{"formula": "PtNiSi2", "sg": "Pmn21", "case": "-2.4% biaxial strain in the (001) plane", "xc": "DFT-LDA", "average volume per atom [Å3/atom]": 13.0}
{"formula": "tetragonal Ca2GeN4Ti", "sg": "No. 82", "xc": "DFT (PBEsol)", "remark": "doubtful: the cell's symmetry or starting geometry may have kept it from a lower structure", "average volume per atom [Å3/atom]": 13.7}
{"formula": "YFe4Si", "sg": "P6/mmm", "xc": "DFT (PBE)", "average volume per atom [Å3/atom]": 14.4}
{"formula": "orthorhombic C3SiSn4", "sg": "No. 25", "xc": "DFT (PBE)", "average volume per atom [Å3/atom]": 19.2}
{"formula": "cubic tin aluminum nitride (Sn3AlN)", "sg": "No. 221", "xc": "PET-OMat-S (machine-learned potential)", "average volume per atom [Å3/atom]": 21.8}
{"formula": "gallium nitride (GaN)", "case": "uniaxial strain ∥ [1-100]: -2.4%", "expt.": "unstrained GaN (P63mc): volume = 11.52 Å³/atom (diffraction)", "xc": "PET-OMAD-S (machine-learned potential)", "average volume per atom [Å3/atom]": 11.2}
{"formula": "BC8 C", "expt.": "C (Fd-3m): volume = 5.67 Å³/atom (diffraction)", "xc": "DFT (PBE)", "average volume per atom [Å3/atom]": 5.6}
{"formula": "ZrNbO4", "sg": "P-4m2", "xc": "optB88-vdW", "remark": "doubtful: the cell isn't fully relaxed", "average volume per atom [Å3/atom]": 11.1}
{"formula": "orthorhombic NbO10SbTa2", "sg": "No. 25", "xc": "r2SCAN meta-GGA", "average volume per atom [Å3/atom]": 12.4}
{"formula": "bcc In", "expt.": "In (I4/mmm): volume = 25.49 Å³/atom (diffraction)", "xc": "MACE-MPA-0 (machine-learned potential)", "average volume per atom [Å3/atom]": 27.5}
{"formula": "rhombohedral BaO3Ti", "case": "+0.8% (0001) biaxial strain", "expt.": "unstrained BaO3Ti (R3m): volume = 12.84 Å³/atom (diffraction)", "xc": "rigid-ion Morse (force field)", "remark": "doubtful", "average volume per atom [Å3/atom]": 13.0}
{"formula": "rhombohedral S4SeTeZn6", "sg": "No. 146", "xc": "DFT (PBEsol)", "average volume per atom [Å3/atom]": 21.0}
{"formula": "trigonal C3MoSi2", "sg": "No. 156", "xc": "SevenNet-l3i5 (machine-learned potential)", "average volume per atom [Å3/atom]": 11.3}
{"formula": "trigonal gallium oxide (Ga2O3)", "sg": "No. 164", "expt.": "Ga2O3 (C2/m): volume = 10.44 Å³/atom (273 K, diffraction)", "xc": "DFT (PBE)", "average volume per atom [Å3/atom]": 11.7}
{"formula": "Mn2AlBi3", "sg": "P-6m2", "case": "at 9 GPa", "xc": "DFT (PBEsol)", "average volume per atom [Å3/atom]": 20.7}
{"formula": "monoclinic zinc tin oxide (ZnSnO3)", "sg": "No. 12", "case": "under an applied pressure of 6 GPa", "xc": "DFT (PBE)", "average volume per atom [Å3/atom]": 12.2}
{"formula": "hexagonal gallium arsenide (GaAs)", "sg": "No. 194", "expt.": "GaAs (F-43m): volume = 22.59 Å³/atom (diffraction)", "xc": "MACE-MPA-0 (machine-learned potential)", "average volume per atom [Å3/atom]": 19.5}
{"formula": "trigonal Mn-Fe-Pd compound MnFePd", "sg": "No. 156", "xc": "SevenNet-0 (machine-learned potential)", "average volume per atom [Å3/atom]": 12.7}
{"formula": "trigonal As2In3Sb", "sg": "No. 156", "xc": "PET-OMAD-S (machine-learned potential)", "average volume per atom [Å3/atom]": 30.3}
{"formula": "monoclinic tantalum niobium oxide (TaNbO5)", "sg": "No. 11", "xc": "DFT (PBEsol)", "average volume per atom [Å3/atom]": 13.7}
{"formula": "KCuO2", "sg": "Cmcm", "expt.": "volume = 17.33 Å³/atom (diffraction)", "xc": "DFT (PBEsol)", "average volume per atom [Å3/atom]": 17.3}
{"formula": "trigonal ordered In0.25Ga0.75Se0.75S0.25", "sg": "No. 156", "case": "uniaxial strain ∥ [1-100]: +4.5%", "xc": "r²SCAN+rVV10", "average volume per atom [Å3/atom]": 25.4}
{"formula": "orthorhombic Ge2Si2TaTi", "sg": "No. 22", "case": "-1.6% (001) biaxial strain", "xc": "MACE-MPA-0 (machine-learned potential)", "average volume per atom [Å3/atom]": 14.9}
{"formula": "orthorhombic gallium aluminum antimonide (Ga6AlSb7)", "sg": "No. 44", "case": "under an applied pressure of 1.5 GPa", "xc": "LAK", "average volume per atom [Å3/atom]": 29.8}
{"formula": "tetragonal Tm-Pt-Ni compound TmPt3Ni12", "sg": "No. 123", "xc": "DFT (PBE)", "average volume per atom [Å3/atom]": 12.5}
{"formula": "rhombohedral zirconium molybdenum nitride (ZrMoN2)", "sg": "No. 166", "case": "-1.5% (0001) biaxial strain", "xc": "DFT (PBEsol)", "average volume per atom [Å3/atom]": 10.6}
{"formula": "cubic SZn", "case": "-1.2% (001) biaxial strain", "expt.": "unstrained SZn (F-43m): volume = 20.51 Å³/atom (diffraction)", "xc": "DFT-LDA", "average volume per atom [Å3/atom]": 18.4}
{"formula": "InGaAlP3", "sg": "P3m1", "case": "+2% biaxial strain in the (0001) plane", "xc": "r2SCAN meta-GGA", "average volume per atom [Å3/atom]": 22.8}
{"formula": "O3SiZn ilmenite", "case": "uniaxial strain ∥ [1-100]: +1.5%", "expt.": "unstrained O3SiZn (C2/c): volume = 11.05 Å³/atom (diffraction)", "xc": "DFT (PBE)", "average volume per atom [Å3/atom]": 9.4}
{"formula": "monoclinic rhenium molybdenum oxide (ReMoO5)", "sg": "No. 9", "case": "under an applied pressure of 2 GPa", "xc": "DFT (PBE)", "average volume per atom [Å3/atom]": 11.6}
{"formula": "hexagonal diamond Si", "sg": "No. 194", "expt.": "Si (Fd-3m): volume = 20.02 Å³/atom (298 K, diffraction)", "xc": "PW91", "average volume per atom [Å3/atom]": 20.5}
{"formula": "tetragonal potassium lanthanum tin oxide (KLaSn2O6)", "sg": "No. 123", "xc": "DFT (PBEsol)", "average volume per atom [Å3/atom]": 13.4}